When Nb$_2$CoAlS$_2$ (space group Pm, #6) is calculated with PET-OMat-S (machine-learned potential), the bulk modulus is 144 GPa.
When FeCoNi$_2$B$_2$ (space group Fmm2, #42) is calculated with PBE, the lattice constant a is 4.207 Å, the lattice constant b is 7.165 Å, the lattice constant c is 7.044 Å, the density is 7.939 g/cm³, the mean distance to the nearest neighbour is 2.130 Å and the shortest distance from B to its first shell of neighbours is 2.103 Å.
We ran PBEsol on rock-salt PbTe (remark: without LO-TO splitting) and found that its highest zone-center phonon frequency is 43 cm-1. As measured, it has a highest zone-centre phonon of 31.46 cm⁻¹ (rocksalt, 296 K, inelastic neutron scattering).
We ran rSCAN on MgC2 (space group I4/mmm) and found that its volume is 12.2 Å³/atom.
When ScInGaN$_3$ (space group I4mm, #107) is calculated with SevenNet-l3i5 (machine-learned potential), the formation energy is -0.52 eV/atom.
We ran PBE on 2H-CuScO$_2$ (remark: doubtful) and found that its hole mass (harmonic mean over directions) is 2.186 m_e.
When cubic perovskite PbTiO$_3$ is calculated with PBEsol, the theoretical band gap is 1.55 eV.
When In$_3$SbBi$_2$ (space group Pmm2, #25) (+1% biaxial strain parallel to (001)) is calculated with PBEsol, the longest distance from Sb to its first shell of neighbours is 3.037 Å.
When Co2FeAl (space group Fm-3m) is calculated with MACE-MPA-0 (machine-learned potential), the energy relative to the Cmcm structure is -31.65 meV/atom.
When Ti$_3$Mo$_3$C$_4$Si$_2$ (space group P3m1, #156) (+1.6% biaxial strain parallel to (0001)) is calculated with PBE, the density of states within about 0.4 eV of the Fermi level is 0.495 states/eV per atom.
We ran rSCAN on KCr$_3$O$_8$ (space group C2/m, #12) (+2% uniaxial strain parallel to [001]) and found that its net magnetic moment is 0.25 μB/atom.
When Ta$_2$CN (space group C2/m, #12) is calculated with TPSS (remark: doubtful: it includes the strain energy of another functional's geometry), the formation energy is -0.85 eV/atom.
We ran PBEsol on pyrite-type MgTe$_2$ and found that its mean electron effective mass is 0.41 m_e.
When Sr$_2$HfPbO$_6$ (space group P4/m, #83) is calculated with MACE-MPA-0+D3(BJ) (machine-learned potential) (remark: without LO-TO splitting), the highest zone-center phonon frequency is 697 cm-1.
We ran HSE06 on SnSiO$_4$ (space group Cmmm, #65) (+2.4% equibiaxial strain in (001), other strain components zero) and found that its theoretical band gap is 3.15 eV.
We ran optB88-vdW on WMo$_3$Te$_8$ (space group Pm, #6) (under an applied pressure of 2 GPa) and found that its density of states within about 0.4 eV of the Fermi level is 0.350 states/eV per atom.